magnesium pyrovanadate (C2/m)
functional: DFT (PBEsol)
static relative permittivity: 43
measured: Mg2V2O7 (P-1): static permittivity 10.5 (polycrystal, microwave dielectric measurement)